{"compound": "magnesium thioaluminate", "space_group": "#166", "method": "r²SCAN+rVV10", "magnetic moment per atom [μB/atom]": 0.00}
{"compound": "Ho4RhTl", "space_group": "F-43m", "system": "(331) surface", "method": "r2SCAN meta-GGA", "surface energy per unit area [J m-2]": 1.20}
{"compound": "α-neodymium metaborate", "method": "r2SCAN meta-GGA", "compression modulus [GPa]": 136}
{"compound": "marcasite-type ruthenium diarsenide", "method": "HSE06 hybrid DFT", "calculated energy band gap [eV]": 0.96, "experiment": "band gap 0.69 eV (powder, temperature-dependent resistivity)"}
{"compound": "Cu2ZnIn2Se5", "space_group": "C2221", "method": "HSE06 hybrid DFT", "calculated energy band gap [eV]": 1.02}
{"compound": "Ti2FeRu2Rh3B2", "space_group": "#55", "method": "r2SCAN meta-GGA", "compression modulus [GPa]": 249}
{"compound": "CrAsSe3", "space_group": "C2/m", "method": "r²SCAN+rVV10", "remark": "without scattering by spins", "lattice thermal conductivity along the a axis at 300 K from the Boltzmann transport equation with r2SCAN [W/(m K)]": 1.65, "r2SCAN lattice thermal conductivity κL in the b direction at 300 K from the phonon Boltzmann equation [W/(m K)]": 5.61, "c-axis lattice thermal conductivity at 300 K from the Boltzmann transport equation with r2SCAN [W/(m K)]": 5.44, "mean κ_lat at 300 K with no phonon–isotope scattering (r2SCAN phonon BTE) [W/(m K)]": 4.02, "κL along the highest-κ direction at 300 K (r2SCAN, BTE) [W/(m K)]": 5.61}
{"compound": "NdYBr3", "space_group": "C2/m", "method": "r²SCAN+rVV10", "κL along the highest-κ direction at 300 K (r2SCAN, BTE) [W/(m K)]": 4.08}
{"compound": "BaPdGe2", "space_group": "#63", "method": "isotropic Eliashberg theory in r²SCAN", "superconducting transition temperature from isotropic Eliashberg theory [K]": 3.9}
{"compound": "YCo2B2", "space_group": "#139", "system": "(001)-oriented surface, non-spin-polarized", "method": "r2SCAN meta-GGA", "surface energy per unit area [J m-2]": 2.02}
{"compound": "gadolinium titanium tantalate", "space_group": "#149", "method": "r2SCAN meta-GGA", "average sound velocity vm [km/s]": 3.58, "maximum sound velocity over all directions [km/s]": 6.94, "slowest speed of sound in any crystal direction [km/s]": 2.74, "polycrystalline specific acoustic impedance ρv_L [MRayl]": 42.9, "Cahill minimum thermal conductivity κ_min at 300 K [W/(m K)]": 1.10}
{"compound": "Cd2ZnO3", "space_group": "#44", "method": "HSE06 hybrid DFT", "calculated smallest direct gap [eV]": 1.27, "mass density [g cm⁻³]": 6.37, "E_hull (compound itself excluded from the hull) [meV per atom]": 40}
{"compound": "K3VO4", "space_group": "I-42m", "method": "r2SCAN meta-GGA", "volume per atom [A^3/atom]": 20.1, "experiment": "volume 17.82 Å³/atom (diffraction)"}
{"compound": "SrSbF5", "space_group": "#57", "method": "r²SCAN+rVV10", "remark": "with a line 88% as strong at 305 cm⁻¹", "Raman shift of the strongest line from 120 to 400 cm⁻¹ [1/cm]": 373}
{"compound": "Hf3SnC", "space_group": "#63", "system": "(130)-oriented surface", "method": "DFT (PBEsol)", "surface energy per unit area [J m-2]": 1.85}
{"compound": "RbSn2Sb2", "space_group": "#166", "method": "r²SCAN+rVV10, from the optical spectrum", "conduction-electron plasma energy [eV]": 2.26}
{"compound": "PbHfS3", "space_group": "Pnma", "method": "HSE06+D3", "calculated smallest direct gap [eV]": 1.82, "calculated fundamental gap including spin–orbit effects [eV]": 1.62, "mass density [g cm⁻³]": 7.15, "E_hull (compound itself excluded from the hull) [meV per atom]": -23, "experiment": "density 6.84 g/cm³ (orthorhombic, X-ray density)"}
{"compound": "BiGa2S4", "space_group": "#126", "system": "temperature: 600, bands: hse06, doping: 19", "method": "Boltzmann transport with scattering in proportion to the density of states (r²SCAN's bands fitted to HSE06's, with spin-orbit coupling)", "thermopower at n = 10¹⁹ cm⁻³ and T = 600 K with a scattering rate proportional to the density of states [uV/K]": -482, "p-type Seebeck coefficient S (10¹⁹ cm⁻³, 600 K, DOS-proportional scattering) [uV/K]": 481}
{"compound": "LaC", "space_group": "P-1", "method": "r²SCAN, for the best-conducting or the mean polarisation", "remark": "above a zero of ε1 at 2.72 eV that is too damped to count", "lowest plasmon excitation energy (polarization-averaged or polarized along the best-conducting direction) [eV]": 12.54}
{"compound": "HgCd2S3", "space_group": "#43", "method": "r²SCAN, on the structure from r²SCANh", "ε∞ (r2SCAN)": 6.57}
{"compound": "TlMgSbO4·6H2O", "space_group": "#31", "method": "r²SCAN+rVV10", "formation energy from the elements [eV atom⁻¹]": -1.26}
{"compound": "TlCaPO4·6H2O", "space_group": "#31", "method": "r²SCAN+rVV10", "magnetic moment per atom [μB/atom]": 0.00}
{"compound": "Cd2Si2As3P", "space_group": "C2", "method": "r2SCAN meta-GGA", "lattice thermal conductivity along the a axis at 300 K from the Boltzmann transport equation with r2SCAN [W/(m K)]": 7.66, "r2SCAN lattice thermal conductivity κL in the b direction at 300 K from the phonon Boltzmann equation [W/(m K)]": 8.34, "c-axis lattice thermal conductivity at 300 K from the Boltzmann transport equation with r2SCAN [W/(m K)]": 8.94, "phonon mean free path at which the normalized cumulative κL reaches 0.5 (BTE with r2SCAN, T = 300 K) [nm]": 294.0, "mean κ_lat at 300 K with no phonon–isotope scattering (r2SCAN phonon BTE) [W/(m K)]": 8.49, "Γ_4ph/Γ_total of heat-carrying phonons at 300 K (r2SCAN, BTE) [%]": 14.2}
{"compound": "Al4SiC4", "space_group": "#62", "system": "temperature: 300", "method": "Boltzmann equation in r²SCAN", "orientationally averaged κ_lat at 300 K from r2SCAN [W/(m K)]": 18.6, "minimum over directions of the lattice thermal conductivity κl at 300 K from r2SCAN Boltzmann transport [W/(m K)]": 16.55, "κph anisotropy ratio (max/min, 300 K, r2SCAN-BTE)": 1.23, "mean relative spectral width of the phonon modes at 300 K from Boltzmann transport theory at the r²SCAN level [%]": 1.99, "fractional contribution of intermode tunnelling to κph at T = 300 K from the phonon Boltzmann equation in r2SCAN [%]": 4.12}